Computed values

crystal, space group, case, theory, remark, net moment [μB per atom], observed
CaV3O8, C2/m, -, DFT-r2SCAN, -, 0.08, -
Mn3Al2B2, Cmmm, spins alternating (001) planes, DFT-HSE06, -, 0.00, -
Th3P4-type Sm3S4, -, -, TM, -, 2.29, -
RuF2I2, Cmmm, -, PBE0, -, 0.00, -
Ti5NbFe6, Immm, -, DFT-r2SCAN, -, 0.09, -
BaCo2F6, P-31m, -, WC, -, 0.67, -
ε-Co, P4132, -, DFT-HSE06, -, 1.90, "Co (hexagonal, P63/mmc): saturation moment per atom = 1.715 μB (near 0 K)"
TiFeCoSi, P4222, -, HLE17, doubtful, 0.26, TiFeCoSi (F-43m): saturation moment per atom = 0.3108 μB (magnetometry)
Mn3Fe3PtCo, P4mm, +1.5% biaxial strain in the (001) plane, BEEF-vdW, doubtful, 0.89, -
InMn2Rh3, P4/mmm, -, vdW-DF2, -, 1.43, -
Zr2FeIn, P4/mmm, -, DFT-PBEsol, -, 0.17, -
Mn2NiZn3, P4/mmm, -, WC, -, 0.93, -